Computed values

| Compound | Space group | System | Functional | Remark | Result | experiment |
|---|---|---|---|---|---|---|
| SSeZr | #12 | uniaxially strained by +1.5% along [010] | optB88-vdW | - | mean atomic volume 25 Å^3/atom | - |
| 4H-CSi | - | uniaxially strained by -1% along [0001] | DFT (PBE) | - | mean electronic dielectric constant ε_∞ 7.062 | unstrained CSi (4-layer polytype, P63mc): electronic permittivity = 6.78 (along c, fit to measured refractive indices) |
| lead mercury sulfide Pb2HgS3 | #71 | - | PET-OMat-S (machine-learned potential) | without LO-TO splitting | highest optical phonon frequency at Γ 214 cm-1 | - |
| Al3As2Sb | #156 | -4.5% equibiaxial strain in (11-20), other strain components zero | PBE0@PBE | - | calculated direct band gap 2.154 eV | - |